## TiMoCoAl$_{5}$ (P4/mmm), +0.5% axial strain in the [100] direction
r2SCAN results
density of states N(E) averaged over approximately E$_{F}$ ± 0.2 eV: 0.617 states/eV per atom

## PtFe (R$\bar{3}$m)
PET-OMat-S (machine-learned potential) results
volume: 14.1 Å³/atom
expt.: PtFe (P4/mmm): volume 13.80 Å³/atom (diffraction)

## layered perovskite Sr2MoO4 (I4/mmm)
SevenNet-l3i5 (machine-learned potential) results
volume: 15.0 Å³/atom

## β-silicon nitride
PBE+D3(BJ) results
hole effective mass (harmonic mean over directions): 1.037 m_0

## tungsten disulfide, 2D slab
PBE results
ionization potential (IP): 5.71 eV

## ScSr$_{2}$BiO$_{6}$ (Imm2)
SevenNet-0 (machine-learned potential) results
formation energy per atom: -2.42 eV per atom

## rhombohedral Ba$_{2}$BiTaO$_{6}$
PBE results
unit-cell edge length a: 6.154 Å
length of lattice vector c: 14.87 Å
ρ: 7.771 g/cm^3
mean nearest-neighbour distance: 2.198 Å
minimum distance from Bi to any other atom: 2.367 Å

## VCoSi (F$\bar{4}$3m)
PBEsol results
unit-cell edge length a: 5.375 Å
ρ: 5.901 g/cm^3
mean nearest-neighbour distance: 2.327 Å

## Na$_{6}$SbBi (P$\bar{6}$m2)
r2SCAN results
remark: doubtful
average electronic part of the relative permittivity: 8.219
isotropically averaged refractive index n(λ → ∞): 2.867

## Ru$_{5}$Rh$_{3}$ (Im$\bar{3}$m)
SevenNet-l3i5 (machine-learned potential) results
lowest zone-center optical phonon frequency (negative if imaginary): -115.5 1/cm

## Hf$_{2}$AgCd (P4mm)
PBE results
elastic Debye temperature θ$_{D}$: 238.2 K

## K2BaMgP2O8 (P-3m1)
HSE06@PBE results
calculated band gap: 7.34 eV

## Ga$_{5}$P$_{3}$As$_{2}$ (R3m), (0001) biaxial strain, ε = +2.4%
PW91 results
average electron effective mass: 0.05 m_0

## gallium telluride, 2D slab
PBEsol results
remark: without LO-TO splitting
highest-frequency Γ mode without LO–TO splitting: 288 1/cm

## Fe$_{4}$GeO$_{8}$ (P$\bar{1}$)
r2SCAN results
maximum spin magnetic moment on a single atom: 4.100 Bohr magnetons

## NiBrI, 2D slab, in the unit cell of NiClI
PBE+U results
remark: doubtful
ionization potential (IP): 5.58 eV

## TiSiC$_{2}$ (R3m), +1.6% axial strain in the [0001] direction
PBEsol results
average lateral strain: -0.335 %

## SnSSe, 2D slab
PBE+rVV10L results
electron affinity: 5.28 eV

## Zn$_{7}$S$_{4}$Se$_{3}$ (R3m)
PBE results
calculated minimum direct energy gap: 1.267 eV

## ZrTiN (Cmmm), +2% axial strain in the [010] direction
PBE results
unit-cell edge length a: 6.997 Å
unit-cell edge length b: 7.826 Å
length of lattice vector c: 3.160 Å
ρ: 5.876 g/cm^3
mean nearest-neighbour distance: 2.159 Å
minimum distance from N to its nearest neighbors: 2.101 Å

## Fe2P-type barium iodide
revPBE+D3(BJ) results
remark: doubtful: it includes the strain energy of another functional's geometry
E − E(Pnma): 0.02 meV atom⁻¹

## scandium tantalate (I$\bar{4}$m2), -3% axial strain in the [100] direction
PET-OMat-S (machine-learned potential) results
E(ε) − E(0): 11.41 meV atom⁻¹
axial stress under uniaxial loading (tensile positive): -8.894 GPa

## CuZnO$_{2}$ (P$\bar{4}$m2)
HSE06 results
maximum spin magnetic moment on a single atom: 0.639 Bohr magnetons

## VCuBr$_{2}$F (P2/m), 10 GPa
HSE03 results
magnetization M: 0.60 μB/atom

## B2 MgAg, 2 GPa
vdW-DF-C09 results
volume: 17.4 Å³/atom
expt.: MgAg (Pm-3m) at ambient pressure: volume 16.85 Å³/atom (diffraction)

## ZrSn3S8 (R-3m), +0.8% uniaxial strain along [0001]
PET-OMat-S (machine-learned potential) results
volume: 24.5 Å³/atom

## CaSnO$_{2}$ (R3m)
GW (G0W0 from PBE) results
calculated minimum direct energy gap: 3.194 eV

## YScGaN$_{3}$ (C2/m), in the unit cell of YScAlN$_{3}$
PBE results
calculated minimum direct energy gap: 1.095 eV

## rhombohedral bismuth ferrite (R3c), 20 GPa
PBEsol+U results
maximum spin magnetic moment on a single atom: 3.964 Bohr magnetons
expt.: BiFeO3 (perovskite, R3c) at ambient pressure: ordered moment 3.7 μB (for Fe, neutron diffraction)

## LiLaHfTiO$_{6}$ (F$\bar{4}$3m)
r2SCAN results
formation energy per atom: -3.38 eV per atom

## WNi (P4/mmm)
PBE results
volume: 13.4 Å³/atom

## SiGe3 (P3m1), -1.5% biaxial strain in the (0001) plane
PBEsol results
calculated minimum direct energy gap: 0.457 eV